formula	space group	case	functional	remark	result	lab value
SnYLaSe	R3m, rhombohedral	-	DFT-PBEsol	-	bulk modulus 62 GPa	-
GaPtSc	P-62m, hexagonal	-	PET-MAD-S 1.6 (machine-learned potential)	-	bulk modulus 119 GPa	-
CuRhCd₄	I422, tetragonal	-	AM05	-	density of states within about 0.2 eV of the Fermi level 0.230 states/eV per atom	-
ZnSr₂BaSi₂O₈	P-3m1, trigonal	-	MACE-MPA-0 (machine-learned potential)	-	lowest optical phonon at the zone centre (negative if imaginary) -72.01 cm⁻¹	-
ordered In₀.₅Ga₀.₂₅Al₀.₂₅As	Amm2, orthorhombic	-	PET-OMAD-S (machine-learned potential)	-	mean lattice thermal conductivity at 300 K 14.18 W/(m K); mean lattice thermal conductivity at 300 K with a single isotope of each element 14.23 W/(m K)	-
half-Heusler ZrIrAs	F-43m	-	DFT (LDA)	-	energy of formation -0.94 eV per atom	-
Cu3AsS4	I-42m	+3% uniaxial strain along [100]	DFT-r2SCAN	-	lowest optical phonon at the zone centre (negative if imaginary) 71.40 cm⁻¹	-
Ga₂MgS₃Te	P1, triclinic	-	PET-OMat-S (machine-learned potential)	-	elastic Debye temperature 258.9 K	-
ordered Ga₀.₆Al₀.₄P₀.₂As₀.₈	R3m, rhombohedral	-0.8% uniaxial strain along [11-20]	DFT-r2SCAN	-	lowest optical phonon at the zone centre (negative if imaginary) 48.78 cm⁻¹	-
Ag₃Pt	P4/mmm, tetragonal	-	HISS	-	theoretical band gap 0.00 eV	-
SnPb₂MgS₄	P2/m, monoclinic	-	SCAN	-	energy of formation -0.78 eV per atom	-
AuPdCa₂	Fm-3m, cubic	-1% biaxial strain in the (110) plane	SOGGA	-	lowest optical phonon at the zone centre (negative if imaginary) 56.76 cm⁻¹	-
ordered KNa₀.₅Li₀.₅S	P-4m2, tetragonal	-	AK13	doubtful	mean electron mass 0.86 electron masses	-
rock-salt ZrN	Fm-3m	-	optB88-vdW	-	volume 12.1 Å³ per atom	volume 11.99 Å³/atom (diffraction)
Ga₄NPAs₂	P-42m, tetragonal	-	HSE12s	doubtful	theoretical band gap 0.44 eV	-
In₂NAs	P-4m2, tetragonal	-2.4% biaxial strain in the (001) plane	DFT-r2SCAN	-	volume 20.9 Å³ per atom	-